Computed values

Within HSE06, Cs4 Ir1 O4 in C2/m is found to have a computed band gap of 2.26 eV.
Within r2SCAN, Au1 Li2 Sn1 in F-43m is found to have a density of 8.05 g/cm³, an energy above competing phases of -56 meV/atom, a cohesive energy of 3.01 eV/atom and a states at Fermi level of 0.24 per eV per atom.
La6 Mn1 S14 Sn2 in P3 was studied in r2SCAN (remark: the magnetic order is undecided), where its largest atomic moment equals 4.35 μB, its magnetisation equals 0.10 T and its lead of parallel spins over the best other order equals -1 meV per magnetic atom.
Within r2SCAN+U, Fe4 Mg3 O24 V6 in P1 is found to have a largest atomic moment of 3.96 μB, a magnetisation of 0.00 T and a lead of parallel spins over the best other order of -10.7 meV per magnetic atom.
Within r2SCAN, a (150)-oriented Cu1 Ge4 Hf2 surface in Cmcm is found to have a work function of 4.59 eV.
Measurements on Bi2O3 (P-421c) find a volume of 16.88 Å³/atom (diffraction). tetragonal β-bismuth sesquioxide was studied in HSE06, where its volume equals 17.7 Å³/atom.
Within r2SCAN, Cd1 Hf2 in I4/mmm is found to have a volume of 21.6 Å³/atom.
Hf2Ge in P63/mmc was studied in r2SCAN+rVV10, where its formation energy equals -0.48 eV/atom.
LaIr5 in P6/mmm was studied in optB86b-vdW, where its magnetic moment equals 0.00 μB/atom.
Cl1 Dy1 O3 Ti1 in C2/m was studied in HSE06, where its static dielectric constant equals 18.5.
Au3 Ca2 In5 in Cmc21 was studied in r2SCAN+rVV10, where its formation energy equals -0.58 eV/atom.
ordered Hf0.25Zr0.75O2 in I-42m was studied in PBE0, where its magnetic moment equals 0.00 μB/atom.